Within DFT (r2SCAN), beta-tin(II) sulfide (biaxially strained by +2% in the (010) plane, cell otherwise fixed) is found to have a mean nearest-neighbour distance of 2.556 Å, a distance from tin to the closest atom in its first coordination shell of 2.556 Å and a longest center-to-vertex distance in the Sn coordination polyhedron of 2.960 Å.

Within DFT-PBEsol, FeNi3S4 (P-43m) (+1% biaxial strain in the (001) plane) is found to have a mean density of states in a window of roughly ±0.2 eV centred on EF of 0.580 states/eV per atom, a near-EF spin polarization of 48.43 %, a largest single-site spin moment (m_max) of 0.741 μ_B, a MAE (positive for easy axis) of -0.002 meV atom⁻¹, a magnetocrystalline anisotropy energy per unit volume (positive values favor an easy axis) of -0.015 MJ/m³ and an orbital moment m_orb of the most strongly magnetic element of -0.007 μ_B.

AuTi4AsC2 (P-6m2) was studied in RPA@r2SCAN, where its ΔHf equals -0.79 eV per atom.

Within DFT (r2SCAN), CoCuInSb (cobalt copper indium antimonide) (P2/m) (+1.6% strain applied along the [010] axis) is found to have a longest center-to-vertex distance in the Cu coordination polyhedron of 2.717 Å and an avg. transverse strain εT of -0.457 %.

GeBr3 (R-3) was studied in rev-vdW-DF2, where its conduction-band effective mass equals 1.08 m₀.

Heusler Co2MnGe ((001) in-plane biaxial strain of +3%) was studied in DFT (r2SCAN), where its atomic volume equals 11.8 Å^3/atom.

Within DFT-PBEsol, Al2Ga3N3As2 (C2) is found to have a conduction-band effective mass of 0.12 m₀.

Within PET-OMat-S (machine-learned potential), ScPd5Ge2 (scandium palladium germanide) (Immm) (remark: without LO-TO splitting) is found to have a top zone-centre optical mode of 270 cm-1.

Within PBE0, 2H-elemental silicon is found to have a calculated electronic band gap of 1.62 eV. In the lab, it shows a band gap of 1.2 eV (4-layer polytype, optical transmission).

Within MEAM (force field), Co3Ni4 (R3) is found to have a C44 of 79.45 GPa, a Poisson's ratio (Hill) of 0.307, an aggregate compressional wave velocity VP of 6.000 km/s, a transverse wave speed cT in a polycrystalline solid of 3.166 km/s and a θD from elastic constants of 473.7 K.

pentatungsten trisilicide (W5Si3) (I4/mcm) (biaxially strained by +1.6% in the (110) plane, cell otherwise fixed) was studied in DFT (r2SCAN) (remark: doubtful), where its ΔE vs. the undeformed cell equals 14.60 meV atom⁻¹.

Within AM05, Mg5CoNi2O8 (P4/mmm) (remark: not the ground state) is found to have a net spin moment of 0.23 μ_B/atom.

Within PBEsol+DMFT, Sr3Cr2S8 (strontium chromium sulfide) (R-3m) is found to have a largest lasting magnetic moment of any d shell in the paramagnetic regime of 1.039 μ_B, a largest instantaneous d-electron local moment of 2.080 μ_B and a QP mass enhancement of 1.978.

SnTiPt2Se8 (P2/m) was studied in r2SCAN+rVV10, where its atomic volume equals 23.4 Å^3/atom.

Within PET-OMAD-S (machine-learned potential), CoNiV2Sb4 (cobalt nickel vanadium antimonide) (P-3m1) ((0001) in-plane biaxial strain of +1.5%) is found to have an atomic volume of 18.0 Å^3/atom.

Within PBEsol+SOC, FePd3 intermetallic (I4/mmm) is found to have a calculated electronic band gap of 0.00 eV. Experimentally, FePd3 (Pm-3m) has a band gap of 0 eV (a metal, no gap).

HSF (P2_12_12_1) was studied in DFT (LDA), where its calculated direct band gap equals 2.274 eV.

MnHgSSe (Cm) was studied in hybrid DFT (HSE06), where its ΔHf equals -0.68 eV per atom.

Within PBEsol+DMFT, Zn3Cu2O5 (zinc copper oxide) (Immm) is found to have a calculated electronic band gap of 0.72 eV.

Zr3Nb3Ge2Si (P-62m) was studied in DFT (r2SCAN), where its 589 nm reflectivity equals 59.95 %, its refractive index at 589 nm equals 3.574, its imaginary refractive index (589 nm) equals 3.844, its refractive index at 193 nm equals 1.832 and its imaginary refractive index (193 nm) equals 1.971.

Within HSE06+D3, IrSi4O10 (P4/ncc) is found to have a calculated electronic band gap of 2.65 eV.

Within DFT (r2SCAN), Co3Sn2S2 (R-3m) is found to have a mean density of states in a window of roughly ±0.2 eV centred on EF of 0.295 states/eV per atom, a near-EF spin polarization of 98.19 % and a largest single-site spin moment (m_max) of 0.412 μ_B. Experiment gives it an ordered moment of 0.3 μB (rhombohedral shandite, for Co, earlier transport measurements as cited).

Within DFT (r2SCAN), Ti3NbMn4 intermetallic (Pmmm) (under +2.25% shear between [010] and [100]) is found to have a mean nearest-neighbour distance of 2.556 Å, a distance from manganese to the closest atom in its first coordination shell of 2.547 Å and a longest center-to-vertex distance in the Mn coordination polyhedron of 2.622 Å.

Within HSE06+D3, Bi3S3O2 (I4/mmm) (under an applied pressure of 1 GPa) is found to have an atomic volume of 20.1 Å^3/atom. Experiment gives Bi3S3O2 (I4/mmm) at ambient pressure a volume of 20.31 Å³/atom (diffraction).